ZnCd3Te4 [P-43m, No. 215] by PET-OMat-S (machine-learned potential) -> formation enthalpy -0.46 eV/atom
Bi6Fe2Ti3O18 [Cm, No. 8] by PBE+U -> atomic volume 13.6 A^3/atom
zinc-blende CdTe by DFT (PBEsol) -> atomic volume 34.3 A^3/atom; vs measured: volume 34.01 Å³/atom (diffraction)
Zr2Nb4C3N3 [P3m1, No. 156], lattice parameters set to Ta2Nb4C3N3 values by r2SCAN meta-GGA -> calculated bandgap energy 0.00 eV